Computed values

We ran HSE06 on PbGeSi14 (#111) and found that its calculated band gap is 0.6 eV.
When Cd2OS (#156) (+2.4% biaxial strain in the (0001) plane) is calculated with PW91, the calculated band gap is 0.0 eV.
When Tl2TeCl6 (#225) (-1% uniaxial strain along [001]) is calculated with PBE0@PBE, the calculated band gap is 3.7 eV.
When Cd3SSe2 (#9) is calculated with PBE, the calculated band gap is 0.6 eV.
We ran HSE06@PBE on cubic calcium metastannate and found that its calculated band gap is 3.5 eV. When CaSnO3 (Pnma) is measured, the optical gap is 4.44 eV (at an unstated temperature).
We ran revPBE+D3(BJ) on GaB3N2P2 (#8) and found that its calculated band gap is 0.0 eV.
When MnCoP (Pnma) is calculated with MS2, the calculated band gap is 0.0 eV.
We ran WC on SnGe2N4 (#11) (-1.5% biaxial strain in the (100) plane) and found that its calculated band gap is 1.2 eV.
We ran HSE06 on silicon monophosphide (#12) and found that its calculated band gap is 1.5 eV. As measured, SiP (Cmc21) has a band gap of 1.71 eV.
We ran HSE06@PBE on hexagonal zinc monoselenide (-0.75% biaxial strain in the (0001) plane) and found that its calculated band gap is 2.4 eV. Experiment gives unstrained ZnSe (wurtzite, P63mc) a band gap of 2.8 eV.
When sodium tetrachloroindate (#166) (at 1.5 GPa) is calculated with revTPSS, the calculated band gap is 2.2 eV.
When In2Al3BN6 (#8) is calculated with LDA, the calculated band gap is 1.7 eV.
When ordered Ge0.75Si0.25O2 (#10) is calculated with LDA, the calculated band gap is 2.6 eV.
When cesium hexafluorotitanate(IV) (#164) (-1.5% biaxial strain in the (0001) plane) is calculated with WC, the calculated band gap is 5.0 eV.
When a freestanding sheet of MoSSe (+2% biaxial strain in its plane) is calculated with HSE06, the calculated band gap is 1.6 eV.
We ran r2SCAN on ordered Si0.125Ge0.875 (#156) (-4.5% uniaxial strain along [0001]) and found that its calculated band gap is 0.0 eV.
When zinc-blende SnC (F-43m) is calculated with optB88-vdW, the calculated band gap is 0.5 eV.
When ordered SnS0.25Se0.75 (#8) is calculated with HSE06 (remark: doubtful: the step to a band edge, which was taken from another method's bands, may not hold here), the calculated band gap is 0.0 eV. In experiments on SnS0.25Se0.75 (alloy, Pnma), the band gap is 0.94 eV (300 K).
We ran PBE on gray elemental selenium and found that its calculated band gap is 1.0 eV. As measured, it has a band gap of 1.8 eV (grey (trigonal)).
We ran r2SCAN on MgCoO2 (#166) (at 2 GPa) and found that its calculated band gap is 0.7 eV.
We ran PBE0 on ordered Sn0.1Si0.9 (#119) (+1% uniaxial strain along [001], other dimensions held) and found that its calculated band gap is 1.5 eV.
We ran PBE on Ba3Ti2SnO9 (Cmmm) (-0.75% biaxial strain in the (010) plane) and found that its calculated band gap is 2.3 eV.
When ordered Mg0.5Zn0.5O (#141) (+1% uniaxial strain along [100]) is calculated with HSE06@PBE, the calculated band gap is 3.8 eV. In experiments on Mg0.5Zn0.5O (alloy), the band gap is 4.5 eV (film).
When spinel CdIn2O4 (Fd-3m) is calculated with SCAN, the calculated band gap is 1.3 eV.